* AgRb2AsF6 in Fm-3m: N12 volume 17.3 Å³ per atom
* Sr5Se4Te in Immm, +3.6% uniaxial strain along [001], other dimensions held: r2SCAN0 computed band gap 3.70 eV
* SnSrF6 in Fm-3m: PET-MAD-S 1.6 (machine-learned potential) (remark: without LO-TO splitting) highest zone-center phonon 621 cm⁻¹
* PtCo4 in Immm: PET-OMat-S (machine-learned potential) formation energy -0.03 eV per atom
* TlBr2I in C2/m: DFT (LDA) hole mass (harmonic mean over directions) 0.973 m_e
* Al3Ir3Zr2HfMg3 in Imm2: DFT (PBEsol) (remark: doubtful) hole mass (harmonic mean over directions) 0.622 m_e
* triclinic V2Mg2O7, uniaxial strain ∥ [100]: -0.8%: DFT (r2SCAN) volume 12.0 Å³ per atom; vs experiment: unstrained V2Mg2O7 (P-1): volume 12.13 Å³/atom (diffraction)
* NiSrP in P-6m2, in the SrPtP lattice: DFT (r2SCAN) density of states within about 0.2 eV of the Fermi level 0.711 states/eV per atom, mean Fermi velocity 3.863 10⁵ m/s, spin polarisation near the Fermi level -31.49 %